{"formula": "SnSi3Ge4", "sg": "Cm", "case": "-0.8% biaxial strain in the (001) plane", "xc": "PBE", "energy relative to the unstrained cell [meV/atom]": 1.525, "mean in-plane stress, positive in tension [GPa]": -1.218}
{"formula": "zinc(II) selenide", "case": "+2% biaxial strain in the (111) plane", "xc": "Stillinger-Weber (force field)", "energy relative to the unstrained cell [meV/atom]": 6.612, "mean in-plane stress, positive in tension [GPa]": 2.386}
{"formula": "MgZnSe2", "sg": "R3m", "case": "+1.5% biaxial strain in the (0001) plane, other dimensions held", "xc": "PET-MAD-S 1.6 (machine-learned potential)", "lowest optical phonon at the zone centre (negative if imaginary) [cm⁻¹]": 58.12}
{"formula": "Cs4HgCdTe2", "sg": "R-3m", "case": "+1% biaxial strain in the (0001) plane", "xc": "PBE", "remark": "doubtful", "hole mass (harmonic mean over directions) [m_e]": 0.897}
{"formula": "NaAgB2C2", "sg": "P-3m1", "xc": "rev-vdW-DF2", "density [g/cm³]": 5.009, "mean distance to the nearest neighbour [Å]": 1.970, "lattice constant a [Å]": 2.805, "lattice constant c [Å]": 8.587, "mean distance from the Na site to its 18 nearest neighbours [Å]": 2.694}
{"formula": "AlB5P6", "sg": "P-62m", "xc": "PBE+D3(BJ)", "density [g/cm³]": 2.256, "mean distance to the nearest neighbour [Å]": 1.893, "lattice constant a [Å]": 5.759, "lattice constant c [Å]": 6.839, "mean distance from the P site to its first shell of neighbours [Å]": 1.875}
{"formula": "gallium(II) sulfide", "sg": "P-6m2", "case": "-1.5% biaxial strain in the (0001) plane", "xc": "CHGNet 0.3.0+D3(BJ) (machine-learned potential)", "volume [Å³/atom]": 20, "measured": "unstrained GaS (P63/mmc): volume = 21.57 Å³/atom (diffraction)"}
{"formula": "α-tin", "sg": "Fd-3m", "xc": "r²SCAN", "bulk modulus [GPa]": 43, "measured": "bulk modulus = 42.6 GPa (α (diamond cubic))"}
{"formula": "cubic Laves phase lanthanum dialuminide", "sg": "Fd-3m", "case": "at 6 GPa", "xc": "PBEsol", "volume [Å³/atom]": 20}
{"formula": "MgCdGa2Al2O8", "sg": "Imm2", "xc": "r²SCAN", "hole mass (harmonic mean over directions) [m_e]": 2.430}
{"formula": "WTi3Si4", "sg": "Pmm2", "case": "at 4 GPa", "xc": "PBEsol", "calculated band gap [eV]": 0.0}
{"formula": "ZrTi2Nb2N5", "sg": "R3m", "case": "-3.6% uniaxial strain along [0001]", "xc": "PBEsol", "remark": "doubtful: the k-mesh, or the interpolation on it, may be too coarse", "density of states within about 0.2 eV of the Fermi level [states/eV per atom]": 0.410}
{"formula": "C54-titanium disilicide", "case": "-3% uniaxial strain along [001]", "xc": "PBE", "longest distance from Si to its first shell of neighbours [Å]": 2.809, "mean transverse strain [%]": 0.501}
{"formula": "InAlTe2", "sg": "R-3m", "case": "on the lattice of LiAlTe2", "xc": "PBE", "mean distance to the nearest neighbour [Å]": 2.855, "mean distance from the In site to its 6 nearest neighbours [Å]": 3.048}
{"formula": "Li3SbTe4", "sg": "Amm2", "xc": "PBE", "density [g/cm³]": 5.235, "mean distance to the nearest neighbour [Å]": 3.041}
{"formula": "chalcopyrite magnesium silicon arsenide", "xc": "WC", "elastic constant C13 [GPa]": 52.43, "elastic constant C33 [GPa]": 67.29, "elastic constant C44 [GPa]": 40.28, "Poisson's ratio (Hill average)": 0.312, "longitudinal speed of sound in a polycrystal [km/s]": 5.237, "transverse speed of sound in a polycrystal [km/s]": 2.739}
{"formula": "CoNiCu", "sg": "Imm2", "xc": "WC", "remark": "doubtful: it includes the strain energy of another functional's geometry", "formation energy [eV/atom]": 0.1}
{"formula": "Hf2Si6C5Ge3", "sg": "P3m1", "xc": "PBEsol", "remark": "doubtful: the average over energy may be far from the value at the Fermi level itself, and can even change the other way", "density of states within about 0.4 eV of the Fermi level [states/eV per atom]": 0.241}
{"formula": "NaInTe2", "sg": "I4/mcm", "xc": "HSE06", "calculated smallest direct gap [eV]": 1.542}
{"formula": "GaAlNSb", "sg": "Pmm2", "xc": "PBEsol", "formation energy [eV/atom]": -0.2}
{"formula": "Hf2PbSiO8", "sg": "I-4m2", "xc": "PBE", "remark": "doubtful", "hole mass (harmonic mean over directions) [m_e]": 1.519}
{"formula": "Ru3Co2Cu", "sg": "Pm", "case": "-1% uniaxial strain along [010]", "xc": "PBE", "lattice constant a [Å]": 4.497, "lattice constant b [Å]": 2.607, "lattice constant c [Å]": 6.438, "density [g/cm³]": 10.66, "mean distance to the nearest neighbour [Å]": 2.525, "shortest distance from Co to its first shell of neighbours [Å]": 2.489}
{"formula": "PbHfS3", "sg": "Pnma", "xc": "PBE", "lattice constant a [Å]": 9.283, "lattice constant b [Å]": 3.778, "lattice constant c [Å]": 14.17, "density [g/cm³]": 6.442, "mean distance to the nearest neighbour [Å]": 2.574, "measured": "a = 8.988, b = 3.739, c = 13.924 Å (diffraction, on the paper's own axes), density = 6.84 g/cm³ (orthorhombic, X-ray density)"}
{"formula": "Ge3C", "sg": "P3m1", "case": "+2.25% shear strain between [11-20] and [1-100]", "xc": "rev-vdW-DF2", "calculated band gap [eV]": 0.0}